## KAgThS3 (potassium silver thorium sulfide) in Cmcm
r²SCAN results
V/N: 26 Å3/atom

## Cs3HgCl5 in I4/mcm
r²SCAN+rVV10 results
formation energy: -1.9 eV atom⁻¹

## K3Fe5S9 (potassium iron sulfide) in P-3m1
r²SCAN+rVV10 results
total magnetic moment per atom: 0.0 μ_B/atom

## LiTaAs2 (lithium tantalum arsenide) in I-42d
HSE06 results
calculated min. direct gap: 1.44 eV

## spinel Cu2GeO4 in I41/amd
constrained RPA (on PBEsol's bands without spin) results
cRPA Hubbard U for the frontier d bands: 2.6 eV
U/W for the frontier d manifold in the constrained random-phase approximation: 2.08
energy cost of moving an electron between two ions divided by the hopping broadening of its orbitals: 2.13

## CaLaTl intermetallic in Pnma, spin polarisation off
r²SCAN results
V/N: 33 Å3/atom

## cobalt phosphoselenide in Pca21
r²SCAN+rVV10 results
calculated density: 6.50 g/cc
energy above the lowest-energy combination of other phases: 19 meV atom⁻¹
E_coh: 4.23 eV atom⁻¹
expt.: CoPSe (pyrite-type derivative, Pa-3): density = 6.29 g/cm³ (298 K, high-pressure modification, X-ray density)

## BeVO2(AsO4) in Fdd2
HSE06 results
calculated VBM–CBM gap: 4.8 eV

## KGdSiTe4 in P21
r²SCAN+rVV10 results
remark: the magnetic order is undecided
total magnetic moment per atom: 1.0 μ_B/atom

## NiAs-type vanadium monophosphide in P63/mmc, spin polarisation off
r²SCAN results
formation energy: -0.9 eV atom⁻¹
expt.: VP (P63/mmc): formation enthalpy = -255.2 kJ/mol (298 K, relative to red phosphorus)

## Be2ZrN2 (beryllium zirconium nitride) in P63/mmc
r²SCAN results
total magnetic moment per atom: 0.0 μ_B/atom

## KRhIrSb2 (potassium rhodium iridium antimonide) in P4/nmm
r²SCAN results
calculated density: 7.58 g/cc
energy above the lowest-energy combination of other phases: -1 meV atom⁻¹
E_coh: 4.16 eV atom⁻¹
total density of states (TDOS) at EF: 0.32 per eV per atom

## U2Hf6N7 (uranium hafnium nitride) in Fm-3m
r²SCAN results
calculated density: 13.92 g/cc
energy above the lowest-energy combination of other phases: 127 meV atom⁻¹
E_coh: 7.14 eV atom⁻¹
total density of states (TDOS) at EF: 0.60 per eV per atom

## yttrium oxytungstate in C2/c
PBE results
V/N: 13 Å3/atom
expt.: Y2WO6 (P212121): volume = 12.98 Å³/atom (diffraction)

## Ra4GaTe5 (radium gallium telluride) in C2/m
HSE06 results
calculated VBM–CBM gap: 2.2 eV

## tetragonal double perovskite Cs2AgAuCl6
HSE06 results
total magnetic moment per atom: 0.0 μ_B/atom

## LiCu3ZrS4 (lithium copper zirconium sulfide) in P-43m
PBE results
calculated density: 3.87 g/cc
energy above the lowest-energy combination of other phases: 24 meV atom⁻¹
E_coh: 4.23 eV atom⁻¹

## GdCo3NiB4 (gadolinium cobalt nickel boride) in Pmn21
r²SCAN results
formation energy: -0.4 eV atom⁻¹

## TbAu2Si2 (terbium gold silicide) in I4/mmm
r²SCAN results
formation energy: -0.6 eV atom⁻¹

## Ba2YOsO6 in Fm-3m
r²SCAN results
current spin polarization P (maximized over direction): 0.0 %
maximum altermagnetic spin splitting: 0.00 eV
average AM spin splitting: 0.000 eV

## AsTe in C2/m
vdW-DF-cx results
V/N: 27 Å3/atom

## La5HgN2 (lanthanum mercury nitride) in Cmmm
r²SCAN results
bulk modulus B0: 66 GPa

## indium oxide bromide in Pmmn
HSE06 results
calculated min. direct gap: 3.51 eV

## AlWO4 in C2/m
r²SCAN+U results
V/N: 10 Å3/atom
expt.: volume = 9.78 Å³/atom (diffraction)